Q: What does DFT-LDA give for the ordered Hf0.5Zr0.5C(110) surface (space group P4/mmm, no. 123) (7.0 Å film) (remark: doubtful: it includes the strain energy of another functional's geometry)?
A: The surface energy is 2.16 J/m2.

Task: estimate the GGA-PBE result for the Au2Pd(001) surface (space group Cmcm, no. 63) (8.2 Å film).
Answer: surface energy 1.16 J/m2

Q: What does r²SCAN+D3(BJ) give for SnC (space group P63mc)?
A: The calculated widest gap near the Fermi level is 1.203 eV and the calculated gap between filled and empty levels is 1.203 eV.

Q: What does GGA-PBEsol give for the B2 FeCo(110) surface (space group Pm-3m, no. 221) (15.8 Å film)?
A: The calculated band gap is 0.00 eV.
When bulk FeCo (phase not stated) is measured, the band gap is 0 eV (metallic, no gap).

Task: estimate the PET-OMat-S (machine-learned potential) result for In2ScN3 (space group Immm, no. 71).
Answer: shear modulus (Hill average) 94.98 GPa, Young's modulus (Hill average) 239.8 GPa, highest zone-centre vibration of the computed cell 495.6 cm⁻¹, energy of mixing from ScN and InN in the Fm-3m structure 48.70 meV/atom, Poisson's ratio (Hill average) 0.263 and longitudinal speed of sound in a polycrystal 6.505 km/s

Task: estimate the GGA-PBEsol result for ordered Mg0.4Zn0.6O (space group Cm, no. 8).
Answer: mean distance from Zn to its 4 nearest neighbours 1.979 Å

Q: What does GGA-PBEsol give for PdHfSi (space group Pnma, no. 62)?
A: The lattice constant a is 6.531 Å, the lattice constant b is 3.860 Å, the lattice constant c is 7.530 Å, the density is 10.95 g/cm³, the mean distance to the nearest neighbour is 2.552 Å and the shortest distance between two atoms is 2.469 Å.
In the lab, it shows a = 6.57, b = 3.874, c = 7.565 Å (diffraction, on the paper's own axes).

Task: estimate the GGA-PBEsol result for the Al2Co(11-20) surface (space group P-3m1, no. 164) (5.5 Å film).
Answer: surface energy 1.79 J/m2

Q: What does GGA-PBEsol give for O-site F in calcite (CaCO3) (1 in 24)?
A: The net spin moment of the cell is 1 μB and the largest spin moment on one atom is 0.228 μB.

Q: What does GGA-PBE give for a sheet of NbTeSe?
A: The calculated band gap is 0.00 eV.

Q: What does GGA-PBEsol give for Ti2AlC MAX phase (space group P63/mmc) (remark: doubtful: it includes the strain energy of another functional's geometry)?
A: The energy of formation is -0.79 eV/atom.

Task: estimate the GGA-PBE result for the Zn2PdPt(010) surface (space group Cmcm, no. 63) (8.1 Å film).
Answer: work function 4.55 eV

Q: What does PET-OMat-S (machine-learned potential) give for Sc-site Y in Hf3Sc (space group P63/mmc, no. 194) (1 in 6)?
A: The substitution energy is 0.45 eV.

Task: estimate the PBE+D3(BJ) result for a sheet of GaAuS2 (space group R3m, no. 160) (2 layers) (remark: doubtful).
Answer: work function 4.29 eV

Task: estimate the GGA-PBEsol result for the NbTa2C3(100) surface (space group C2/m, no. 12) (20.0 Å film).
Answer: mean distance to the nearest neighbour 2.176 Å, distance between the film's outermost nuclei 17.86 Å and shortest distance between two atoms 2.070 Å

Q: What does r2SCAN meta-GGA give for Ti-site Bi in a sheet of TiZrP2Cl2 (1 in 6)?
A: The net spin moment of the cell is 1 μB and the largest spin moment on one atom is 0.090 μB.

Task: estimate the GGA-PBEsol result for Al substituting for Cr in α-Sr2CrO4 (space group I4/mmm) (1 in 5).
Answer: lattice constant a 3.750 Å, lattice constant c 12.49 Å, mean distance from the doped site to its 6 nearest neighbours 1.917 Å and change in volume per atom -0.280 %

Task: estimate the GGA-PBE result for AlB2N3 (space group Imm2, no. 44).
Answer: volume 7.4 Å³/atom

Q: What does GGA-PBEsol give for the GaSb(110) surface (8.6 Å film)?
A: The surface energy is 0.56 J/m2.

Task: estimate the GGA-PBE result for the (100) surface of GeSiO4 (space group P21) (13.2 Å film).
Answer: electron affinity 5.87 eV

Task: estimate the revPBE+D3(BJ) result for the ordered Ga0.2Al0.8P(100) surface (space group I-4m2, no. 119) (5.8 Å film) (remark: doubtful: it includes the strain energy of another functional's geometry).
Answer: surface energy 1.31 J/m2

Task: estimate the GGA-PBE result for Ta5ZrC6 (space group P-3m1, no. 164).
Answer: density of states within about 0.4 eV of the Fermi level 0.304 states/eV per atom

Task: estimate the PET-OMAD-S+D3(BJ) (machine-learned potential) result for a sheet of Sb2STe2 (space group R3m, no. 160) (2 layers).
Answer: cleavage energy 0.81 J/m2

Task: estimate the GGA-PBEsol result for the (001) surface of AgCu2Sn (space group Cmcm) (8.8 Å film).
Answer: mean distance to the nearest neighbour 2.677 Å, distance between the film's outermost nuclei 6.878 Å and shortest distance between two atoms 2.661 Å

Q: What does GGA-PBEsol give for Pb substituting for Li in LiZnP (space group F-43m) (1 in 16) (remark: doubtful: it includes the strain energy of another functional's geometry)?
A: The substitution energy is 4.67 eV.

Q: What does PBE+D3(BJ) give for a sheet of As2Se3 (space group C2/m, no. 12) (2 layers)?
A: The ionization energy is 5.12 eV.

Task: estimate the r²SCAN+D3(BJ) result for Sb3GaSeS3Te2 (space group Cm, no. 8).
Answer: mean distance from Se to its 3 nearest neighbours 2.688 Å and mean distance from S to its 3 nearest neighbours 2.695 Å

Task: estimate the r2SCAN meta-GGA result for a (110) film of AlSb (about 9 Å thick, with As for the outermost Sb).
Answer: electron affinity 4.07 eV

Q: What does HSE06@PBE give for ordered MoSe1.75S0.25 (space group R3m, no. 160)?
A: The calculated smallest direct gap is 1.768 eV.

Task: estimate the GGA-PBE result for the ReSTe(001) surface (space group F-43m, no. 216) (15.0 Å film) (remark: doubtful: it includes the strain energy of another functional's geometry).
Answer: surface energy 0.54 J/m2

Q: What does DFT-LDA give for VNbC (space group P3m1, no. 156) (remark: without LO-TO splitting)?
A: The top optical phonon is 668 cm-1.

Q: What does PBE+D3 give for a neutral In interstitial in zinc-blende InAs (space group F-43m) (32-atom cell, In-rich) (remark: doubtful: it includes the strain energy of another functional's geometry)?
A: The defect formation energy is 2.47 eV.